{"formula": "ice VIII (H2O)", "sg": "I41/amd", "case": "-1% biaxial strain in the (001) plane", "xc": "CHGNet 0.3.0+D3(BJ) (machine-learned potential)", "V/N [A^3/atom]": 6.2, "observed": "unstrained H2O (I41/amd): volume = 6.20 Å³/atom (diffraction)"}
{"formula": "VMnNiGe", "sg": "#216", "case": "at p = 16 GPa", "xc": "MACE-MPA-0 (machine-learned potential)", "V/N [A^3/atom]": 11.1}
{"formula": "PtAgCu", "sg": "#44", "case": "at p = 3 GPa", "xc": "rSCAN", "V/N [A^3/atom]": 14.5}
{"formula": "ordered SrZr0.5Ti0.5O3", "sg": "#123", "xc": "PBEsol", "V/N [A^3/atom]": 12.9}
{"formula": "Ni3In2Sb2", "sg": "#12", "xc": "r2SCAN", "V/N [A^3/atom]": 18.0}
{"formula": "TiTaSi2", "sg": "#6", "case": "at p = 2.5 GPa", "xc": "PET-MAD-S 1.6 (machine-learned potential)", "remark": "doubtful: the cells may differ in a second way, such as a distortion that only some of them made, so their differences needn't come from the stated change", "V/N [A^3/atom]": 14.8}
{"formula": "PbSi7C5Ge3", "sg": "#6", "xc": "LDA", "V/N [A^3/atom]": 14.3}
{"formula": "anatase TiO2", "case": "+1.2% equibiaxial strain in (001)", "xc": "Buckingham (force field)", "V/N [A^3/atom]": 11.5, "observed": "unstrained TiO2 (I41/amd): volume = 11.37 Å³/atom (298 K, diffraction)"}
{"formula": "Pt2PdNiSi4", "sg": "#6", "case": "-2% equibiaxial strain in (100)", "xc": "MACE-MPA-0 (machine-learned potential)", "V/N [A^3/atom]": 14.1}
{"formula": "ZrGeSi2O8", "sg": "I-4", "case": "+0.75% biaxial strain in the (001) plane", "xc": "rigid-ion Morse (force field)", "V/N [A^3/atom]": 9.9}
{"formula": "FeCoPt", "sg": "#107", "xc": "MACE-MPA-0 (machine-learned potential)", "V/N [A^3/atom]": 13.1}
{"formula": "B2 MnRh", "case": "-2% equibiaxial strain in (001)", "xc": "PBE", "V/N [A^3/atom]": 13.8, "observed": "unstrained MnRh (Pm-3m): volume = 14.10 Å³/atom (diffraction)"}